Calculations on Pb2ZnI6 (P3m1, #156) with PBE+D3(BJ) yield a volume of 37.6 Å³/atom.
Calculations on GePbO2 (P4mm, #99) with vdW-DF-cx yield a hole mass (harmonic mean over directions) of 1.211 m_e, a shear modulus (Hill average) of 21.66 GPa, a Young's modulus (Hill average) of 56.61 GPa, an elastic constant C11 of 89.74 GPa and an elastic constant C12 of 84.30 GPa.
Calculations on a sheet of GeTe with HSE06@PBE yield a calculated band gap of 0.90 eV.
With PET-OMAD-S (machine-learned potential), we obtain for AgCuAu (I4mm, #107) an elastic constant C44 of 53.53 GPa, a Poisson's ratio (Hill average) of 0.372, a longitudinal speed of sound in a polycrystal of 3.754 km/s, a transverse speed of sound in a polycrystal of 1.697 km/s and an elastic Debye temperature of 231.0 K.
Calculations on CoNiCu (I4mm, #107) (+1% uniaxial strain along [110], other dimensions held) with PET-OMat-S (machine-learned potential) yield an energy relative to the unstrained cell of 0.787 meV/atom and a uniaxial stress, positive in tension of 2.270 GPa.
Calculations on a two-dimensional (2D) nanosheet of ZrSSe (+3% biaxial strain in its plane) with rSCAN (remark: doubtful) yield an electron affinity of 4.98 eV.
Calculations on ScInAl2O6 (P-3m1, #164) with HSE06 hybrid DFT yield a calculated band gap of 4.40 eV.
With DFT (PBE), we obtain for a sheet of Hf2TaSe6 (+3.2% biaxial strain in its plane) a calculated band gap of 0.00 eV.
Calculations on AuGaO2 (P4mm, #99) with rev-vdW-DF2 yield a mean Fermi velocity of 2.217 10⁵ m/s.
Calculations on a sheet of SnS (on the lattice of SnSe) with revPBE yield a calculated band gap of 1.70 eV.
Calculations on VMoI6 (P-31m) with RPBE yield a net moment of 0.53 μB/atom.
With SevenNet-0 (machine-learned potential), we obtain for Zr2TiN3 (P21/m, #11) a shear modulus (Hill average) of 109.2 GPa and a Young's modulus (Hill average) of 288.6 GPa.
Calculations on ζ-MnZn13 with DFT (PBEsol) yield a net moment of 0.10 μB/atom.
With CHGNet 0.3.0 (machine-learned potential), we obtain for CaF2-type CoSi2 (+2.4% uniaxial strain along [111]) a lowest optical phonon at the zone centre (negative if imaginary) of -127.4 cm⁻¹.
Calculations on rock-salt NbC (Fm-3m, #225) with PBEsol+SOC yield a density of states at the Fermi level of 0.359 states/eV per atom and a mean Fermi velocity of 8.077 10⁵ m/s.
With DFT (PBEsol), we obtain for InGaAlP3 (P3m1) (+0.75% biaxial strain in the (11-20) plane) a strain normal to the (11-20) plane of -0.472 %.
Calculations on In4NP2Sb (P-4m2, #115) with PET-OMat-S (machine-learned potential) yield a volume of 25.5 Å³/atom.
Calculations on wurtzite AlAs (P63mc, #186) (-1% biaxial strain in the (10-10) plane) with AM05 yield a lowest optical phonon at the zone centre (negative if imaginary) of 66.24 cm⁻¹.
Calculations on Ga8SnGeO16 (P-1, #2) with MACE-MPA-0+D3(BJ) (machine-learned potential) yield a shear modulus (Hill average) of 67.92 GPa, a Young's modulus (Hill average) of 176.5 GPa, a Poisson's ratio (Hill average) of 0.299, a longitudinal speed of sound in a polycrystal of 6.503 km/s, a transverse speed of sound in a polycrystal of 3.481 km/s and an elastic Debye temperature of 513.5 K.
Calculations on Ca4Bi2O (I4/mmm) with HSE06@PBE yield a calculated smallest direct gap of 1.942 eV.
Calculations on Al5Co2MnPtIr (Pm, #6) with PET-OMat-S (machine-learned potential) yield a lowest optical phonon at the zone centre (negative if imaginary) of 101.6 cm⁻¹.
With PET-MAD-S 1.6 (machine-learned potential), we obtain for In6PAs3Sb2 (P3m1) (-3.6% biaxial strain in the (0001) plane) a volume of 28.6 Å³/atom.
With DFT (PBEsol), we obtain for In2AlSb2As (P3m1, #156) (+2.4% biaxial strain in the (0001) plane) a lattice constant a of 4.524 Å, a lattice constant c of 10.63 Å, a density of 5.069 g/cm³, a mean distance to the nearest neighbour of 2.659 Å, a shortest distance from Sb to its first shell of neighbours of 2.730 Å and a longest distance from Sb to its first shell of neighbours of 2.814 Å.
Calculations on Ag3Sn (Pm-3m) with PET-OMAD-S (machine-learned potential) yield a bulk modulus of 109 GPa.
With DFT (PBEsol), we obtain for Tl2InGaSe4 (I-42m, #121) an elastic constant C33 of 84.15 GPa, an elastic constant C44 of 13.61 GPa, a Poisson's ratio (Hill average) of 0.295, a longitudinal speed of sound in a polycrystal of 2.686 km/s, a transverse speed of sound in a polycrystal of 1.448 km/s and an elastic Debye temperature of 162.2 K.
With GFN1-xTB (tight binding), we obtain for WMo3S8 (Pmm2, #25) (+1.5% biaxial strain in the (010) plane) (remark: doubtful: it relaxed to a cell whose proportions differ from the given one's by over 8%) a mean electron mass of 0.79 m_e.
Calculations on Hg3ZnSe2TeS (Pm, #6) (+2% biaxial strain in the (001) plane) with DFT (PBEsol) yield a longest distance from Te to its first shell of neighbours of 2.773 Å and a strain normal to the (001) plane of -1.788 %.
Calculations on LaMgSi (I41md, #109) with MACE-MPA-0 (machine-learned potential) yield a shear modulus (Hill average) of 32.41 GPa, a Young's modulus (Hill average) of 82.10 GPa, an elastic constant C11 of 95.47 GPa, an elastic constant C12 of 34.73 GPa, an elastic constant C13 of 39.41 GPa and an elastic constant C33 of 111.7 GPa.
When unstrained SrNbO3 (Pnma) is measured, the volume is 13.07 Å³/atom (diffraction). With DFT-LDA, we obtain for SrNbO3 (P4/mbm, #127) (-0.8% uniaxial strain along [001]) a volume of 12.6 Å³/atom.
In the lab, unstrained TiO2 (anatase, I41/amd) shows a hole mass of 0.8 m_e (298 K). With DFT (PBEsol), we obtain for TiO2-II (Pbcn, #60) (-1% uniaxial strain along [010]) a hole mass (harmonic mean over directions) of 2.056 m_e, an energy relative to the unstrained cell of 0.725 meV/atom and a uniaxial stress, positive in tension of -2.166 GPa.
In experiments on Na2TeO4 (phase not stated), the formation enthalpy is -1270.7 kJ/mol, or -1.8814 eV/atom (298 K). Calculations on Na2TeO4 (Fddd, #70) with SevenNet-l3i5 (machine-learned potential) yield an energy of formation of -1.36 eV/atom.
Measurements on ZnSnAs2 (I-42d) find a formation enthalpy of -58.6 kJ/mol. With r2SCAN meta-GGA, we obtain for ZnSnAs2 (R3m, #160) (remark: doubtful: it includes the strain energy of another functional's geometry) an energy of formation of -0.23 eV/atom.